Calculated properties

formula  space group  system  method  remark  result  experiment
orthorhombic iron tetraboride  -  -  DFT-PBEsol  -  Debye temperature from elastic wave velocities 1115 K  -
D019 Fe3Ga  P63/mmc  +1.6% uniaxial strain along [0001]  HISS  doubtful  volume per atom 13.5 Å^3/atom  unstrained Fe3Ga (Pm-3m): volume 12.45 Å³/atom (diffraction)
Ag2 Al1 La1 Mg1  I-4m2  -  PET-OMat-S (machine-learned potential)  -  E_form -0.29 eV atom⁻¹  -
F6 Ga1 In1 Mn1  P312  under biaxial strain of +3% in the (0001) plane  DFT-PBEsol  -  net magnetization 0.56 Bohr magnetons per atom  -